Computed values

Task: estimate the SevenNet-0 (machine-learned potential) result for CoNiSi4 (space group P4/mmm, No. 123).
Answer: volume per atom 13.1 Å³ per atom

Task: estimate the MACE-MPA-0 (machine-learned potential) result for Nb3Au (space group Fm-3m, No. 225).
Answer: volume per atom 18.1 Å³ per atom
Measurements on Nb3Au (Pm-3n) find a volume of 17.73 Å³/atom (diffraction).

Q: What does PBE give for AlGaP2 (space group P3m1)?
A: The volume per atom is 20.9 Å³ per atom.

Q: What does PET-OMAD-S (machine-learned potential) give for GeTiO4 (space group Cmmm)?
A: The volume per atom is 9.9 Å³ per atom.

Task: estimate the PET-MAD-S 1.6 (machine-learned potential) result for GaP (space group R-3m, No. 166).
Answer: volume per atom 20.3 Å³ per atom
Measurements on GaP (F-43m) find a volume of 20.24 Å³/atom (diffraction).

Task: estimate the WC result for Al4SbAs2P (space group P-42m, No. 111).
Answer: volume per atom 24.1 Å³ per atom

Q: What does PET-OMat-S (machine-learned potential) give for NbV2SnO8 (space group Immm, No. 71)?
A: The volume per atom is 11.5 Å³ per atom.

Q: What does r²SCAN+D3(BJ) give for TaWMo2S8 (space group Cm)?
A: The volume per atom is 18.1 Å³ per atom.

Task: estimate the PET-OMat-S (machine-learned potential) result for Pd7PtGe4Si4 (space group Pm, No. 6).
Answer: volume per atom 15.9 Å³ per atom

Q: What does SevenNet-0 (machine-learned potential) give for CdMgAl2Ga2O8 (space group Imm2, No. 44)?
A: The volume per atom is 10.8 Å³ per atom.

Q: What does PET-MAD-S 1.6 (machine-learned potential) give for Ta3Zr2NbSn2 (space group Pm, No. 6)?
A: The volume per atom is 19.7 Å³ per atom.

Q: What does PBE give for wurtzite BeTe (space group P63mc, No. 186)?
A: The volume per atom is 22.7 Å³ per atom.

Task: estimate the PET-OMat-S (machine-learned potential) result for AlCu (space group R-3m, No. 166).
Answer: volume per atom 13.6 Å³ per atom
Experiment gives AlCu (C2/m) a volume of 14.03 Å³/atom (diffraction).

Task: estimate the PBE result for rock-salt PbTe.
Answer: volume per atom 35.8 Å³ per atom
Measurements on it find a volume of 33.60 Å³/atom (diffraction).

Task: estimate the PET-MAD-S 1.6 (machine-learned potential) result for beta-Y2Si2O7.
Answer: volume per atom 13.0 Å³ per atom
In experiments on Y2Si2O7 (C2/m), the volume is 12.91 Å³/atom (100 K, diffraction).

Q: What does LDA give for Ge3Si3N8 (space group R-3m, No. 166)?
A: The volume per atom is 9.1 Å³ per atom.

Q: What does PET-MAD-S 1.6 (machine-learned potential) give for Mg3Cu5 (space group Amm2, No. 38)?
A: The volume per atom is 14.3 Å³ per atom.

Task: estimate the r2SCAN result for SiSn (space group Fm-3m, No. 225).
Answer: volume per atom 22.1 Å³ per atom

Q: What does PBEsol give for D022 NbPd3?
A: The volume per atom is 15.0 Å³ per atom.
When it is measured, the volume is 15.01 Å³/atom (diffraction).

Q: What does r²SCAN+rVV10 give for BiSbSTe2 (space group R3m, No. 160)?
A: The volume per atom is 30.9 Å³ per atom.

Q: What does PBE give for CdZn3O4 (space group P3m1)?
A: The volume per atom is 13.4 Å³ per atom.

Q: What does PBEsol give for ScAlO3 (space group Cm, No. 8)?
A: The volume per atom is 10.4 Å³ per atom.
Measurements on ScAlO3 (Pnma) find a volume of 9.30 Å³/atom (diffraction).

Q: What does PBEsol give for MgCdZn2Te4 (space group Pmm2, No. 25)?
A: The volume per atom is 31.4 Å³ per atom.

Task: estimate the SevenNet-l3i5 (machine-learned potential) result for MgZnO2 (space group R-3m, No. 166).
Answer: volume per atom 9.9 Å³ per atom

Q: What does PET-MAD-S 1.6 (machine-learned potential) give for CdMg3SeTe2S (space group Pmm2, No. 25)?
A: The volume per atom is 29.2 Å³ per atom.

Q: What does PET-OMAD-S+D3(BJ) (machine-learned potential) give for In2GaAl3P3As3 (space group Cm)?
A: The volume per atom is 22.5 Å³ per atom.

Task: estimate the PBEsol result for TiSe (space group Pnma).
Answer: volume per atom 16.8 Å³ per atom
As measured, it has a volume of 17.56 Å³/atom (diffraction).

Task: estimate the r²SCAN+rVV10 result for Si3GeC4 (space group Pm-3m, No. 221).
Answer: volume per atom 8.7 Å³ per atom

Task: estimate the PET-OMat-S (machine-learned potential) result for L12 Ni3Fe (space group Pm-3m, No. 221).
Answer: volume per atom 11.0 Å³ per atom
Experiment gives Ni3Fe (Pm-3m) a volume of 11.14 Å³/atom (diffraction).

Task: estimate the PET-MAD-S 1.6 (machine-learned potential) result for ZrP2 (space group Pnma, No. 62).
Answer: volume per atom 16.8 Å³ per atom
When ZrP2 (Pnma) is measured, the volume is 16.69 Å³/atom (diffraction).

Task: estimate the PBE+D3(BJ) result for beta-InSe (space group P63/mmc, No. 194).
Answer: volume per atom 29.6 Å³ per atom

Task: estimate the PBEsol result for D03 TaW3.
Answer: volume per atom 16.1 Å³ per atom